Simulation summary

- rock-salt zinc(II) oxide, [001] axis strained uniaxially by +1%: TPSS strain-induced change in total energy 0.304 meV/atom, uniaxial tensile stress (negative in compression) 1.580 GPa
- Mg3BN3 (magnesium boron nitride) (P4/mmm, No. 123), [001] axis strained uniaxially by +2%: DFT-PBEsol volume 10.8 A^3/atom [experimental value: unstrained Mg3BN3 (P63/mmc): volume 12.46 Å³/atom (diffraction)]
- Tl3PO4 (thallous phosphate) (P6_3, No. 173): DFT (LDA) (remark: doubtful: it includes the strain energy of another functional's geometry) ΔHf -1.65 eV atom⁻¹
- LaSc2RhZn2 (I4mm, No. 107): HISS+SOC calculated band gap Eg 0.00 eV
- InAl2P2Sb (Imm2, No. 44), constrained to the InAl2P2As lattice: SCAN+rVV10 calculated minimum direct energy gap 0.272 eV
- Cd2MnI5Cl (Cm, No. 8), [100] axis strained uniaxially by -3%: rVV10 volume 33.8 A^3/atom
- GeNb2GaSb2 (P-4m2): DFT-r2SCAN electronic density of states near the Fermi level (within about 0.2 eV) 0.324 states/eV per atom
- TaRh2Al3 (P4/mmm, No. 123): optPBE-vdW calculated band gap Eg 0.00 eV
- Ti3Mo2Ge3C8 (P3m1, No. 156): PET-OMAD-S (machine-learned potential) volume 12.5 A^3/atom
- HfZrCo2Zn (Imm2, No. 44), [010] axis strained uniaxially by +1.5%: HSE12s volume 15.4 A^3/atom
- TiSi2C3 (Imm2, No. 44): SevenNet-0 (machine-learned potential) bulk modulus 201 GPa
- ZnP2 (zinc diphosphide) (P6_3/mmc, No. 194), constrained to the HgP2 lattice: DFT-HSE06 (remark: doubtful: it relaxed to a cell whose proportions differ from the given one's by over 8%) calculated band gap Eg 0.00 eV [experimental value: unstrained ZnP2 (black modification (type 2)): band gap 1.6 eV (single crystal, 2 K, from C exciton series, E parallel to c)]